[EAM (force field)] L10 FeNi, +2.4% uniaxial strain along [001]: volume = 10.3 Å3/atom; vs measured: unstrained FeNi (P4/mmm): volume 11.49 Å³/atom (diffraction)
[HSE06+BSE] monoclinic RbSeO2F (space group P2_1/m, no. 11): Eb^exc of the direct-exciton ground state = 2.682 eV, E_opt (first bright exciton) = 2.564 eV
[PBEsol] hexagonal BaAg2Sn3 (space group P6/mmm, no. 191): elastic stiffness coefficient c33 = 112.1 GPa, elastic stiffness coefficient c44 = 12.31 GPa, Voigt-Reuss-Hill Poisson ratio ν_VRH = 0.374, vL (polycrystal) = 3.169 km s⁻¹, speed of sound (shear waves, polycrystal) = 1.422 km s⁻¹, Debye characteristic temperature from elastic data = 160.9 K
[r2SCAN] tetragonal TiTaO4 (space group I-4m2, no. 119): magnetic moment = 0.14 μB/atom
[HSE06] CuZrF6 (space group R-3): largest on-site spin moment = 0.886 Bohr magnetons
[HSE06] rhombohedral LaTlS2 (space group R-3m, no. 166): formation energy = -1.68 eV per atom
[PBEsol+DMFT] tetragonal La2Cu2S5 (space group P4_2/m, no. 84): maximum long-time d-shell magnetic moment in the paramagnetic phase = 0.039 Bohr magnetons, largest instantaneous d-shell moment m_inst = 0.472 Bohr magnetons, mass enhancement m*/m = 1.019
[r2SCAN] trigonal CoNi2Al3 (space group P-3m1, no. 164): volume = 11.6 Å3/atom
[PET-OMat-S (machine-learned potential)] trigonal AuNiIn2 (space group P3m1, no. 156): volume = 20.1 Å3/atom
[HSE06] tetragonal LiZrCoSi (space group P4_2/mmc, no. 131): largest on-site spin moment = 1.452 Bohr magnetons
[TM] Ba3ScBi2O9 (space group P-3m1): near-Fermi-level density of states (DOS, window half-width ≈ 0.4 eV) = 0.103 states/eV per atom
[PBEsol] orthorhombic TaWRuNi5 (space group Amm2, no. 38): lowest ω_opt(Γ) (< 0 if imaginary) = 92.89 cm⁻¹
[MACE-MPA-0 (machine-learned potential)] trigonal Ta3Co2Mo4 (space group P-3m1, no. 164): modulus of rigidity (Hill average) = 59.86 GPa, Young's modulus (Voigt–Reuss–Hill average) = 164.9 GPa, elastic stiffness coefficient c11 = 302.2 GPa, elastic stiffness coefficient c12 = 175.8 GPa, elastic stiffness coefficient c13 = 187.1 GPa, elastic stiffness coefficient c33 = 314.4 GPa
[LDA] ZrIrCo4 (space group F-43m): magnetic moment = 0.92 μB/atom
[r2SCAN] orthorhombic In5N2Sb3 (space group Imm2, no. 44): near-Fermi-level density of states (DOS, window half-width ≈ 0.2 eV) = 0.247 states/eV per atom
[PBEsol] monoclinic AuAg2Te2 (space group C2/m, no. 12): volume = 23.3 Å3/atom